Simulation summary

[DFT (r2SCAN)] CrFe2Pt9 [P4/mmm]: largest spin moment within a sphere = 3.58 μB
[DFT (r2SCAN)] MnN [No. 2]: largest spin moment within a sphere = 3.04 μB, best other order less best altermagnet = -49 meV per magnetic atom [observed: MnN (theta-MnN, tetragonally distorted NaCl type, I4/mmm): ordered moment = 3.3 μB (for Mn, 300 K, neutron powder diffraction)]
[DFT (r2SCAN)] CrPt12Ga3 [No. 123]: largest spin moment within a sphere = 3.04 μB
[r²SCAN+U] Sr2VWO6 [No. 12]: largest spin moment within a sphere = 1.49 μB
[DFT (r2SCAN)] MnAu3 [No. 139]: largest spin moment within a sphere = 4.34 μB
[r²SCAN+U] NiCo2F6 [No. 136]: largest spin moment within a sphere = 2.64 μB, mean spin splitting in the top 1 eV of filled states = 0.032 eV, mean spin splitting in the bottom 1 eV of empty states = 0.024 eV, best other order less best altermagnet = 2.6 meV per magnetic atom
[r²SCAN+rVV10] Y3C [Immm]: largest spin moment within a sphere = 0.21 μB
[r²SCAN+rVV10] Rb2CaEuSb2 [No. 115]: largest spin moment within a sphere = 6.92 μB
[DFT (r2SCAN)] Co5Zn2GeB2 [No. 127]: largest spin moment within a sphere = 0.35 μB, mean spin splitting in the top 1 eV of filled states = 0.026 eV, mean spin splitting in the bottom 1 eV of empty states = 0.033 eV, largest spin polarisation of a current = 6 %
[DFT (r2SCAN)] La2TiZnAs2O2 [No. 115]: largest spin moment within a sphere = 0.70 μB
[r²SCAN+U] MgZnNi4O8 [No. 12]: largest spin moment within a sphere = 1.70 μB
[DFT (r2SCAN)] NaLa2OsO6 [P21/c]: largest spin moment within a sphere = 1.36 μB, best other order less best altermagnet = -0.5 meV per magnetic atom
[DFT (r2SCAN)] Fe3VSe4 [No. 81]: largest spin moment within a sphere = 2.99 μB
[DFT (r2SCAN)] LaIrO4 [No. 14]: largest spin moment within a sphere = 0.80 μB, best other order less best altermagnet = -85 meV per magnetic atom
[DFT (r2SCAN)] VPd6Te [No. 123]: largest spin moment within a sphere = 1.78 μB
[DFT (r2SCAN)] Fe3CoAl4 [No. 123]: largest spin moment within a sphere = 2.19 μB
[DFT (r2SCAN)] Ni3Ga [P63/mmc]: largest spin moment within a sphere = 0.40 μB
[r²SCAN+U] CaMn(SeO4)2 [I-4m2]: largest spin moment within a sphere = 4.44 μB
[DFT (r2SCAN)] Ni2Rh2Ir [No. 166]: largest spin moment within a sphere = 0.92 μB
[r²SCAN+rVV10] K6FeS4 [P63mc]: largest spin moment within a sphere = 3.33 μB, mean spin splitting in the top 1 eV of filled states = 0.001 eV, mean spin splitting in the bottom 1 eV of empty states = 0.020 eV
[DFT (r2SCAN)] CaMnAl9 [P63/mmc]: largest spin moment within a sphere = 1.85 μB
[r²SCAN+rVV10] Na3Ca2UTe6 [No. 12]: largest spin moment within a sphere = 1.70 μB
[r²SCAN+U] NiTiAsO6 [No. 163]: largest spin moment within a sphere = 1.77 μB
[r²SCAN+U] alpha-PbO2-type MnF2: largest spin moment within a sphere = 4.23 μB, mean spin splitting in the top 1 eV of filled states = 0.030 eV, mean spin splitting in the bottom 1 eV of empty states = 0.012 eV, best other order less best altermagnet = 4.7 meV per magnetic atom [observed: MnF2 (rutile, P42/mnm): ordered moment = 5 μB (for Mn)]
[DFT (r2SCAN)] Ag3(PO4)2 [No. 14]: largest spin moment within a sphere = 0.39 μB, best other order less best altermagnet = -18 meV per magnetic atom
[DFT (r2SCAN)] EuCu4Al8 [No. 139]: largest spin moment within a sphere = 6.73 μB
[DFT (r2SCAN)] Ti2Se3 [No. 12]: largest spin moment within a sphere = 0.71 μB
[DFT (r2SCAN)] Ti3Pt4Cu [No. 51]: largest spin moment within a sphere = 0.61 μB, best other order less best altermagnet = -35 meV per magnetic atom
[r²SCAN+U] Ba2MnHfO6 [Fm-3m]: largest spin moment within a sphere = 2.64 μB
[DFT (r2SCAN)] YScZn [I4mm]: largest spin moment within a sphere = 0.18 μB
[DFT (r2SCAN)] EuFe2P2 [No. 139]: largest spin moment within a sphere = 6.75 μB
[DFT (r2SCAN)] GaRhTaO6 [No. 102]: largest spin moment within a sphere = 0.47 μB, best other order less best altermagnet = -6.6 meV per magnetic atom